HI (C2/c): calculated and measured properties

Volume
- calculated, r²SCAN+rVV10: 27.79 Å³/atom
- calculated, r²SCAN+D4: 29.28 Å³/atom
- lab: 28.91 Å³/atom (diffraction)